ordered SnGe1.5Si0.5N4 (space group Cm, #8), uniaxial [001] strain of +2.4%
functional: HSE06@PBE
theoretical smallest direct gap: 2.094 eV

Mg2HgZnTe4 (space group Cm)
functional: PBE+D3
theoretical smallest direct gap: 1.025 eV

chalcopyrite AgAlSe2 (space group I-42d)
functional: PW91
theoretical smallest direct gap: 1.075 eV
experimental value: band gap = 2.55 eV

CsRbPtI6 (space group F-43m), -2.4% biaxial strain in the (111) plane
functional: revTPSS
theoretical smallest direct gap: 0.602 eV

cubic CsO4Cl, uniaxial [110] strain of -1%
functional: PBE
theoretical smallest direct gap: 5.330 eV

ordered WS1.5Se0.5 (space group P-3m1, #164), P-3m1 configuration, 20% heteroatomic pairs
functional: GFN1-xTB (tight binding)
remark: doubtful: it relaxed to a cell whose proportions differ from the given one's by over 8%
theoretical smallest direct gap: 1.220 eV

CrO3 (space group Ama2)
functional: LDA
theoretical smallest direct gap: 1.857 eV
experimental value: optical gap = 2.0 eV

K2GeAs2 (space group Ibam), +2% biaxial strain in the (001) plane
functional: HSE06@PBE
theoretical smallest direct gap: 1.620 eV